Computed values

Compound & Symmetry & Case & Method & Remark & Result & experimental value \\
\hline
Pt$_3$Nb$_2$S$_8$Se$_2$ & P-3m1, no. 164 & neutral missing Pt atom (next to 6 Se), 45-atom supercell, elemental reference states & rVV10 & - & defect formation energy 2.5 eV & - \\
Nb$_4$HfN$_5$ & I4/m, no. 87 & - & DFT (PBEsol) & - & formation energy -1.4 eV/atom & - \\
BiTaO4 & P-1 & Li substituting for Bi (site 2 of 2), 1 in 4 & DFT (r2SCAN) & - & calculated max. energy gap near E$_F$ 2.314 eV; calculated energy separation between the highest filled and lowest empty states 0.856 eV & undoped BiTaO4 (P-1): band gap 2.77 eV (powder, UV-visible diffuse reflectance) \\
PdFe5Pt & Cm & - & SCAN+rVV10 & doubtful: it includes the strain energy of another functional's geometry & formation energy -0.2 eV/atom & - \\
WV$_6$O$_{12}$ & R-3, no. 148 & neutral W antisite on the vanadium site, 38-site supercell & DFT (r2SCAN) & - & net spin magnetization integrated over the cell 23 μB; maximum atom-resolved spin moment 1.665 μB & - \\
TiNa$_2$GeO$_5$ & P4/nmm, no. 129 & neutral missing Ge atom, 36-atom supercell, elemental reference states & DFT (PBEsol) & - & defect formation energy 11.2 eV & - \\
FeRu$_2$Ta (110) surface & Fm-3m, no. 225 & film thickness 6.5 Å & DFT (PBEsol) & - & E$_{vac}$ − E$_F$ 4.8 eV & - \\
anti-bixbyite magnesium nitride & - & Br replacing N (site 2 of 2), on 1 of 16 sublattice sites & DD-r2SCANH & doubtful: the moment doesn't fit the electron count, so bands are partly filled on this k-mesh & calculated max. energy gap near E$_F$ 1.728 eV; calculated energy separation between the highest filled and lowest empty states 0.000 eV; net spin magnetization integrated over the cell 1.5 μB; maximum atom-resolved spin moment 0.053 μB & undoped Mg3N2 (anti-bixbyite, Ia-3): band gap 2.8 eV \\
Hf2NiSi2 & C2/m & (010) surface, 3.8 Å film & DFT (r2SCAN) & - & D(E) averaged from about 0.2 eV below to about 0.2 eV above E$_F$ 0.630 states/eV per atom & - \\
anatase (titanium dioxide) & - & (101) facet, film thickness 7.0 Å & SevenNet-l3i5+D3(BJ) (machine-learned potential) & - & surface energy σ 0.7 J m⁻² & TiO2 (anatase, I41/amd): mean surface energy 0.74 J/m² (anhydrous surface) \\
PdIr$_4$Nb$_5$ & P4/mmm, no. 123 & - & r2SCAN-L & doubtful: it includes the strain energy of another functional's geometry & formation energy -0.5 eV/atom & - \\
Ga$_4$InP$_4$As & Cm, no. 8 & - & DFT (r2SCAN) & - & lattice parameter a 13.06 Å; lattice constant b 3.942 Å; lattice parameter c 9.683 Å & - \\
AlFeMnTi (110) surface & F-43m, no. 216 & film thickness 8.2 Å & DFT (r2SCAN) & doubtful: it includes the strain energy of another functional's geometry & surface energy σ 1.9 J m⁻² & - \\
Ag2Cu3F8 & C2/m & (110) surface, 5.1 Å film & HSE12s & - & CBM depth below vacuum 3.3 eV & - \\
Sc$_2$Se & P-3m1, no. 164 & I replacing Se, on 1 of 9 sublattice sites & r2SCAN+SOC & doubtful: it includes the strain energy of another functional's geometry & substitution energy 2.3 eV & - \\
CoRuTa$_2$Si$_2$ & R-3m, no. 166 & - & PET-OMat-S (machine-learned potential) & - & volume per atom 16 Å3/atom & - \\
SrSnO$_3$ (strontium stannate) & Imma, no. 74 & Ce replacing Sr, doped with 25% cerium & DD-RSH-CAM & doubtful: the moment doesn't fit the electron count, so bands are partly filled on this k-mesh & calculated max. energy gap near E$_F$ 2.849 eV; calculated energy separation between the highest filled and lowest empty states 0.000 eV; net spin magnetization integrated over the cell 1 μB; maximum atom-resolved spin moment 0.986 μB & undoped SrSnO3 (Pnma): band gap 4.0 eV (approximate value) \\
Pd$_2$OCl$_2$ (palladium(II) oxychloride) & I4$_1$/amd, no. 141 & neutral missing Cl atom, 30-site supercell & PBE0 & - & calculated max. energy gap near E$_F$ 1.929 eV; calculated energy separation between the highest filled and lowest empty states 1.929 eV; net spin magnetization integrated over the cell 1 μB; maximum atom-resolved spin moment 0.272 μB & - \\
SnGe4Si & Pm & neutral Si-on-Sn antisite (next to 4 Ge), 24-atom cell & DFT-LDA & - & D(E) averaged from about 0.4 eV below to about 0.4 eV above E$_F$ 0.076 states/eV per atom & - \\
Cu$_2$TiHfGe$_4$ & P4mm, no. 99 & neutral missing Hf atom, 32-site supercell & hybrid DFT (HSE06) & - & D(E) averaged from about 0.4 eV below to about 0.4 eV above E$_F$ 0.334 states/eV per atom & - \\
Ni$_2$ZrMg (110) surface & Fm-3m, no. 225 & film thickness 8.7 Å & DFT-LDA & doubtful: it includes the strain energy of another functional's geometry & surface energy σ 1.7 J m⁻² & - \\
FeCr$_3$Nb$_2$ & R-3m, no. 166 & Mo replacing Nb, on 1 of 8 sublattice sites & TM & doubtful: it includes the strain energy of another functional's geometry & substitution energy 0.4 eV & - \\
VMg$_2$I$_6$ & P-31m, no. 162 & freestanding sheet, 2 monolayers & r2SCAN+D3(BJ) & - & ionisation energy 5.4 eV & - \\
FeLuNO (110) surface & P4/mmm, no. 123 & film thickness 9.2 Å & hybrid DFT (HSE06) & - & maximum atom-resolved spin moment 3.621 μB & - \\